Simulation summary

When Na2Cu3O4 (C2/m, monoclinic) is calculated with r2SCAN meta-GGA, the electron effective mass for density of states calculations is 5.4 m₀, the effective density of states at the conduction band edge at 300 K is 3.1e+20 cm^-3, the gap to the next-higher conduction band in the same spin channel is 0.18 eV, the mh is 1.8 m₀, the density-of-states mass md* for holes is 4.2 m₀ and the VB effective density of states at 300 K is 2.1e+20 cm^-3. When Tl3Bi2InSe6 (C2/m, monoclinic) is calculated with r²SCAN+rVV10, the mean Bader charge on thallium atoms is 0.55 e, the mean Bader charge on bismuth atoms is 1.14 e, the mean Bader charge on indium atoms is 1.23 e and the mean Bader charge on selenium atoms is -0.86 e. We ran r²SCAN+U on MnTi3O8 (P63mc, hexagonal) and found that its local magnetic moment on Mn is 2.64 Bohr magnetons. We ran r²SCAN+rVV10 on Cs3CeAc3Se8 (R-3m) and found that its Ac-site Vzz is 15.8 ×10²¹ V/m² and its (Vxx − Vyy)/Vzz at the Ac site is 0.23. We ran r2SCAN meta-GGA on La4FeRu3As4O4 (P-4m2, tetragonal) and found that its La–O nearest-neighbor distance is 2.37 Å, its Ru–As nearest-neighbor distance is 2.42 Å and its Fe–As nearest-neighbor distance is 2.43 Å. We ran r2SCAN meta-GGA on Ca2Ag5Ga2 (P4/mmm, tetragonal) and found that its plasma energy is 5.82 eV, its rms electron group velocity at EF is 7.77 ×10⁵ m/s, its ρ0 × λ is 12.0 ×10⁻¹⁶ Ω m², its ħω_p,min is 4.66 eV, its largest principal value of ωp is 6.33 eV and its ρ0λ along the best axis is 10.4 ×10⁻¹⁶ Ω m². We ran r2SCAN meta-GGA on Ca2Sc2Ge2O (I4/mmm, tetragonal) and found that its Ca-site Vzz is 0.26 ×10²¹ V/m², its (Vxx − Vyy)/Vzz at the Ca site is 0.00, its Ca quadrupolar coupling magnitude is 0.257 MHz, its highest-frequency Ca NQR line is 0.055 MHz, its Sc-site Vzz is -2.62 ×10²¹ V/m² and its (Vxx − Vyy)/Vzz at the Sc site is 0.49. We ran r2SCAN meta-GGA on VMn3P4 (Pm) and found that its V-site Vzz is -2.97 ×10²¹ V/m², its (Vxx − Vyy)/Vzz at the V site is 0.86, its V quadrupolar coupling magnitude is 3.74 MHz and its highest-frequency V NQR line is 0.737 MHz. When C8H10I2 (C2/c) is calculated with r²SCAN+rVV10, the cell volume per atom is 12.2 Å³ per atom. Experimentally, it has a volume of 13.17 Å³/atom (293 K, diffraction). When Sr2Rh2Cu3 (C2/m, monoclinic) is calculated with r2SCAN meta-GGA, the plasma energy is 3.36 eV, the rms electron group velocity at EF is 4.90 ×10⁵ m/s, the ρ0 × λ is 23.9 ×10⁻¹⁶ Ω m², the ħω_p,min is 2.71 eV, the largest principal value of ωp is 3.94 eV and the ρ0λ along the best axis is 17.8 ×10⁻¹⁶ Ω m². We ran r²SCAN+U on Fe3(SO4)4·2H2O (P21/c) and found that its convex hull distance ΔE_hull is 4 meV per atom and its mass density is 3.14 g/cm3. When Ca3Ag3AsP2 (P-62m) is calculated with r2SCAN meta-GGA, the Ag–P nearest-neighbor distance is 2.67 Å, the Ag–As nearest-neighbor distance is 2.79 Å and the Ca–As nearest-neighbor distance is 2.95 Å. We ran r²SCAN+U+rVV10 on VO(SeO3)·H2O (P-1, triclinic) and found that its mh* (42° from c*) is 25 m₀ and its effective mass of holes at 35° to the c-axis is 45 m₀. When SiPN3 (Cc, monoclinic) is calculated with r²SCAN + SOC, the SOC-induced valence-band spin splitting is 0.00 meV and the conduction-band spin splitting Δc is 0.00 meV. We ran r2SCAN meta-GGA on TlEr2Cu3S5 (Cmcm, orthorhombic) and found that its electron occupation of the 6s subshell per thallium atom is 1.9, its mean energy of the filled thallium 6s states measured from the valence band edge is -4.83 eV, its electron occupation of the 6p subshell per thallium atom is 0.9, its electron occupation of the 5d subshell per erbium atom is 2.0, its electron occupation of the 3d subshell per copper atom is 9.7 and its mean energy of the filled copper 3d states measured from the valence band edge is -2.03 eV. When α-Cs3Sb2Cl9 (P-3m1, trigonal) is calculated with r²SCAN+rVV10, the formation enthalpy is -1.72 eV per atom.